Calculated properties

crystal  symmetry  case  theory  remark  mean atomic volume [Å³/atom]  observed
Mo2CSi  P-6m2, #187  -  PBEsol  -  12  -
CsLaS2  R-3m, #166  -  PET-OMAD-S (machine-learned potential)  -  31  -
hexagonal zinc monoselenide  -  -  PBE  -  24  volume 22.39 Å³/atom (diffraction)
beta-F2Pb  -  -  LDA  -  16  volume 17.46 Å³/atom (diffraction)
Sc2AlN3  P-3m1, #164  -  PBE  -  10  -
CuPt  P4/mmm  -  PET-OMAD-S (machine-learned potential)  -  13  -
zinc-blende CdS  F-43m  -3.6% biaxial strain in the (001) plane  PBEsol  -  24  unstrained CdS (F-43m): volume 24.81 Å³/atom (diffraction)
BAlP2  R3m, #160  -  r2SCAN  -  16  -
hexagonal trisodium antimonide  P63/mmc, #194  (0001)-plane biaxial strain: +2%  PBEsol  -  30  unstrained Na3Sb (P63/mmc): volume 29.48 Å³/atom (diffraction)
Li2RhGa  F-43m, #216  -  LDA  -  13  volume 13.72 Å³/atom (diffraction)
K3Li  Fm-3m  -  PBEsol  doubtful  56  -
ordered Si0.5Sn0.5  P-6m2, #187  (0001)-plane biaxial strain: -2.4%  PET-OMat-S+D3(BJ) (machine-learned potential)  -  26  -
purple plague (AuAl2)  Fm-3m  +1.6% biaxial strain in the (110) plane  r2SCAN  -  18  unstrained AuAl2 (Fm-3m): volume 18.00 Å³/atom (diffraction)
face-centered cubic iridium  -  (001)-plane biaxial strain: -3%  r2SCAN  -  14  unstrained Ir (Fm-3m): volume 14.15 Å³/atom (diffraction)
rock salt strontium monoxide  Fm-3m, #225  -  PBE  -  18  volume 17.19 Å³/atom (298 K, diffraction)
gamma-TiCu  -  -  LDA  -  13  volume 14.22 Å³/atom (diffraction)
SrMg2Sb2  C2/m, #12  -  AM05  -  30  SrMg2Sb2 (P-3m1): volume 29.96 Å³/atom (diffraction)
rock salt silver monobromide  -  2 GPa  PBE  -  24  AgBr (Fm-3m) at ambient pressure: volume 24.07 Å³/atom (diffraction)
zinc-blende InP  F-43m  -1% uniaxial strain along [111]  GFN1-xTB (tight binding)  -  27  unstrained InP (F-43m): volume 25.41 Å³/atom (diffraction)
InBP2  P-4m2, #115  -  PBEsol  -  18  -
W2Ta  I4/mmm, #139  -  PBEsol  -  16  -
B2 MgLa  Pm-3m, #221  +2% [001] uniaxial strain  PET-OMat-S (machine-learned potential)  -  31  unstrained MgLa (Pm-3m): volume 31.17 Å³/atom (diffraction)
TiAl2  P-3m1, #164  -  PBE  -  17  TiAl2 (Cmmm): volume 16.09 Å³/atom (diffraction)
Ru2CuAl  I-4m2, #119  -  LDA  -  13  -
L12 ScPt3  -  -  PBEsol  -  15  volume 15.50 Å³/atom (diffraction)
MgMoN2  P63/mmc  -  PBE  -  10  volume 9.68 Å³/atom (298 K, diffraction)
CsK2Sb  Fm-3m  at 4.5 GPa  PET-OMat-S+D3(BJ) (machine-learned potential)  -  32  -
metallic lithium  Fm-3m, #225  -  PET-OMAD-S (machine-learned potential)  -  20  volume 21.35 Å³/atom (diffraction)
NaSbF6  Fm-3m  at 3 GPa  LDA  -  16  NaSbF6 (Fm-3m) at ambient pressure: volume 17.13 Å³/atom (diffraction)
Ga2AlN3  I-4m2  -  PET-MAD-S 1.6 (machine-learned potential)  -  11  -
BaSr3S4  Pm-3m  -  PBEsol  -  28  -
Hf  Fm-3m  -  PBE  -  23  Hf (P63/mmc): volume 22.35 Å³/atom (diffraction)